TaC, slab model of the (001) surface, about 9 Å thick | SCAN | work function 3.5 eV
Heusler MnNi2Ge (Fm-3m), (110)-oriented surface, 8.1 Å film | PBEsol | work function 4.6 eV
SrCa (P4/mmm), (110)-oriented surface, 17.3 Å film | PBE | work function 2.6 eV
Ni (Fm-3m), (001)-oriented surface, 15.6 Å film | PBE | work function 4.9 eV [measured: work function 5.22 eV ((001) face)]
CrB-type BaPb, (001)-oriented surface, 9.6 Å film | PBEsol | work function 3.0 eV
HfTaC2 (R-3m), (11-20)-oriented surface, 6.3 Å film | LDA | work function 4.1 eV
TiVO4 (Pmn21), (010)-oriented surface, 7.4 Å film | r2SCAN | work function 5.0 eV
TaPbPCl (P3m1), sheet, 2 layers | rSCAN (remark: doubtful) | work function 3.9 eV
L12 MgAg3 (Pm-3m), (111)-oriented surface, 7.1 Å film | LDA | work function 4.5 eV
CoRu (R-3m), (11-20)-oriented surface, 7.7 Å film | LDA | work function 4.5 eV
C54 TiSi2 (Fddd), (100)-oriented surface, 3.6 Å film | PBEsol | work function 4.0 eV [measured: TiSi2 (Fddd): work function 4 eV (approximate mid-value of reported values)]
NbS2, neutral Nb vacancy defect in a sheet, 36-atom cell | revPBE | work function 5.9 eV
Ni3Ga2Sn2 (C2/m), (001) surface, 14.7 Å film | PBE | work function 4.2 eV
LiFe6Ge4 (R-3m), (0001) surface, 12.7 Å film | PBEsol | work function 4.9 eV
SrPtIn2 (Cmcm), (001)-oriented surface, 12.0 Å film | PBE | work function 3.8 eV
WMoSi4 (C2/m), (100)-oriented surface, 3.9 Å film | PBEsol | work function 4.5 eV
Pb3Sn (P63/mmc), (0001)-oriented surface, 14.1 Å film | PBE | work function 3.7 eV
HfZrSi2 (P21/m), (100) surface, 15.9 Å film | r2SCAN | work function 3.5 eV
TiSSe (P3m1), 2D form, 5 layers | PBE+D3(BJ) (remark: doubtful) | work function 5.5 eV
BiSb3Te6, neutral Sb vacancy defect (site 3 of 3) in a sheet, 20-atom cell | SCAN (remark: doubtful) | work function 5.1 eV
Ti2CN (R-3m), (11-20)-oriented surface, 7.5 Å film | LDA | work function 3.9 eV
gupeiite (Fe3Si), (110)-oriented surface, 5.9 Å film | BLYP | work function 4.2 eV
pyrite PdSe2, (010)-oriented surface, 9.4 Å film | PBEsol | work function 4.8 eV [measured: PdSe2 (puckered pentagonal layered, Pbca): work function 4.88 eV (film, 20 layers, Kelvin probe force microscopy)]
η2-AlCu (C2/m), (100)-oriented surface, 18.9 Å film | r2SCAN | work function 3.9 eV